Simulation summary

[PBEsol] trigonal AgSbOS in P3m1, No. 156: ρ = 5.822 g/cm³, average nearest-neighbor distance = 2.345 Å, lattice parameter along the a axis = 3.960 Å, c-axis length = 5.832 Å, avg. NN distance at the Sb site (4 neighbors) = 2.319 Å
[PBEsol] orthorhombic NbMoO5 in Amm2, No. 38, (001) biaxial strain, ε = -0.75% (remark: doubtful): net spin moment = 0.0 Bohr magnetons per atom
[LDA] α-lead(IV) oxide (remark: doubtful: it relaxed to a cell whose proportions differ from the given one's by over 8%; without LO-TO splitting): top zone-centre optical mode = 590 1/cm; vs observed: PbO2 (P42/mnm): highest zone-centre phonon 653 cm⁻¹ (Raman)
[PBE+D4] trigonal InGa3Te4 in P3m1, No. 156: formation energy per atom = -0.3 eV/atom
[LDA] trigonal Pt3S4Se2 in P-3m1, No. 164, (0001) biaxial strain, ε = -1.5% (remark: doubtful: it includes the strain energy of another functional's geometry): strain energy = -9.462 meV/atom
[revPBE] orthorhombic KBiHf2O6 in Amm2, No. 38: atomic volume = 15 Å^3/atom
[PW91] hexagonal In2GaAlO6 in P-6m2, No. 187: theoretical energy band gap = 1.9 eV
[r²SCAN] monoclinic Si5GeN8 in Cc, No. 9, -1.6% strain applied along the [100] axis: lattice parameter along the a axis = 7.681 Å, unit-cell edge length b = 13.62 Å, c-axis length = 5.694 Å, ρ = 3.624 g/cm³, average nearest-neighbor distance = 1.731 Å, shortest N–X distance (X in the first shell) = 1.716 Å